First-principles data

PBE gives Ti2ZrMoGe4 (C2/m) an enthalpy of formation of -0.3 eV per atom.
TPSS gives MnBi2Te4 (R-3m) (remark: doubtful: it includes the strain energy of another functional's geometry) an enthalpy of formation of -0.2 eV per atom.
LDA gives ordered Cd0.75Hg0.25Se0.5Te0.5 (Pmm2, orthorhombic) an enthalpy of formation of -0.4 eV per atom.
LDA gives Ge1 O4 Pb1 (Cmmm, orthorhombic) (remark: doubtful: it includes the strain energy of another functional's geometry) an enthalpy of formation of -1.5 eV per atom.
PBE gives Li3GeC2 (Imm2) an enthalpy of formation of 0.3 eV per atom.
When LaZn (Pm-3m) is measured, the formation enthalpy is -59.99 kJ/mol (powder, 298 K, solution calorimetry in liquid tin). r2SCAN predicts that CsCl-type LaZn (Pm-3m) has an enthalpy of formation of -0.3 eV per atom.
TPSS gives Mo1 Na1 O2 (R-3m, rhombohedral) (remark: doubtful: it includes the strain energy of another functional's geometry) an enthalpy of formation of -1.7 eV per atom.
MACE-MPA-0+D3(BJ) (machine-learned potential) predicts that BiSbTe2 (P3m1) has an enthalpy of formation of -0.2 eV per atom.
PBEsol predicts that a sheet of MnGaAlSe4 (remark: doubtful: it includes the strain energy of another functional's geometry) has an enthalpy of formation of -0.5 eV per atom.
rev-vdW-DF2 gives Zn3SSe2 (Immm) an enthalpy of formation of -0.5 eV per atom.
Measurements on C1 Si1 (cubic, F-43m) find a formation enthalpy of -66.9 kJ/mol, or -0.347 eV/atom (298 K). LAK predicts that C1 Si1 (P63mc, hexagonal) (remark: doubtful: it includes the strain energy of another functional's geometry) has an enthalpy of formation of -0.3 eV per atom.
SevenNet-l3i5 (machine-learned potential) predicts that NaInS2 (Pna21) has an enthalpy of formation of -0.9 eV per atom.
PBEsol gives ordered HgS0.75Se0.25 (Pm, monoclinic) an enthalpy of formation of -0.2 eV per atom.
PBE gives Al1 Bi2 Fe1 O6 (Amm2, orthorhombic) an enthalpy of formation of -1.6 eV per atom.
PET-OMat-S (machine-learned potential) gives Au1 Cl2 Cu1 (P3m1, trigonal) an enthalpy of formation of -0.3 eV per atom.
SCAN gives NaICl2 (R-3m) an enthalpy of formation of -1.1 eV per atom.
PET-MAD-S 1.6 (machine-learned potential) gives Be3 Bi2 P1 Tl1 (P-6m2, hexagonal) an enthalpy of formation of 0.1 eV per atom.
PBEsol gives Mg1 O3 Zn2 (P3m1, trigonal) an enthalpy of formation of -1.9 eV per atom.
revTPSS gives ordered TaWSe3.5Te0.5 (P1, triclinic) (remark: doubtful: it includes the strain energy of another functional's geometry) an enthalpy of formation of -0.6 eV per atom.
PBE gives ordered Sn0.2Ge0.8S0.4Se0.6 (R3m, rhombohedral) an enthalpy of formation of -0.3 eV per atom.
PBE predicts that Co2 Pb1 V1 (Fm-3m, cubic) has an enthalpy of formation of 0.3 eV per atom.
LAK predicts that Cs1 H3 Mo1 (Pm-3m, cubic) (remark: doubtful: it includes the strain energy of another functional's geometry) has an enthalpy of formation of 0.2 eV per atom.
PBEsol predicts that NaMoSO (R3m) has an enthalpy of formation of -1.2 eV per atom.
As measured, MgF2 (P42/mnm) has a formation enthalpy of -263.5 kcal/mol (single crystal, 298 K). SevenNet-0 (machine-learned potential) gives fluorite-type MgF2 (Fm-3m) an enthalpy of formation of -3.3 eV per atom.